First-principles data

Calculations on Os [P6$_{3}$/mmc, no. 194] (+2.25% biaxial (0001) strain at constant perpendicular cell length) with PET-OMat-S (machine-learned potential) yield an energy relative to the unstrained cell of 37.00 meV/atom and a mean in-plane stress, positive in tension of 17.51 GPa.

With PBE, we obtain for Cu3Co [Fm-3m] (on the lattice of Cu3Al) a density of states within about 0.2 eV of the Fermi level of 1.382 states/eV per atom, a mean Fermi velocity of 2.206 10⁵ m/s, a spin polarisation near the Fermi level of -75.11 %, a largest spin moment on one atom of 1.598 μB, a Drude plasma energy (mean over directions) of 6.246 eV and a resistivity times mean free path, ρλ (mean over directions) of 6.729 10⁻¹⁶ Ω m².

Calculations on CaWO4 [I41/a] with PBEsol yield a lowest optical phonon at the zone centre (negative if imaginary) of 76.53 cm⁻¹.

With rev-vdW-DF2, we obtain for In$_{2}$PI [R3m, no. 160] (at the lattice parameters of In$_{2}$PBr) a computed band gap of 0.65 eV.

With PBEsol, we obtain for Ba2HfZrO6 [P4/mmm] (at 6 GPa) a lowest optical phonon at the zone centre (negative if imaginary) of 89.33 cm⁻¹, a mean electronic relative permittivity of 4.838, a long-wavelength refractive index (mean over directions) of 2.200 and a birefringence (extraordinary less ordinary index) of -0.001.

With r2SCAN, we obtain for CoCuAl5 [Cm] a volume of 14.1 Å³ per atom.

Calculations on Ag6SiMoO8 [R3] with PET-OMat-S (machine-learned potential) (remark: without LO-TO splitting) yield a top optical phonon of 831 cm⁻¹.

Calculations on RuCoNiSi$_{6}$ [P3m1, no. 156] (shear strain of +1.8% between the [1$\bar{1}$00] and [11$\bar{2}$0] directions) with PET-OMat-S (machine-learned potential) yield an energy relative to the unstrained cell of 0.512 meV/atom and a shear stress of 0.679 GPa.

Calculations on Ga$_{2}$AlN$_{3}$ [P3m1, no. 156] (-0.8% equibiaxial strain in (10$\bar{1}$0)) with PET-MAD-S 1.6 (machine-learned potential) yield an energy relative to the unstrained cell of 1.717 meV/atom and a mean in-plane stress, positive in tension of -3.182 GPa.

Calculations on NaAgTa2O6 [R3] with PBE yield an energy of formation of -2.41 eV per atom.

Calculations on TaWS4 [P-3m1] (-2.4% biaxial strain in the (0001) plane) with PBE+D3(BJ) yield a density of states within about 0.4 eV of the Fermi level of 0.321 states/eV per atom, an energy relative to the unstrained cell of 19.83 meV/atom and a mean in-plane stress, positive in tension of -7.398 GPa.

With r2SCAN, we obtain for KVF$_{4}$ [Pmmn, no. 59] a largest spin moment on one atom of 1.850 μB.

Calculations on In$_{6}$SbBi$_{5}$ [Pmm2, no. 25] with WC (remark: doubtful) yield a density of states within about 0.4 eV of the Fermi level of 0.295 states/eV per atom.

In the lab, Li2CO3 (C2/c) shows a volume of 9.73 Å³/atom (diffraction). Calculations on Li$_{2}$CO$_{3}$ [C2/m, no. 12] with RPBE yield a volume of 9.8 Å³ per atom.

With CHGNet 0.3.0 (machine-learned potential), we obtain for InAl$_{3}$NAs$_{3}$ [Cm, no. 8] a volume of 21.3 Å³ per atom.

Calculations on TaGe [Pm] with PBEsol yield a mean distance from the Ta site to its 4 nearest neighbours of 2.735 Å.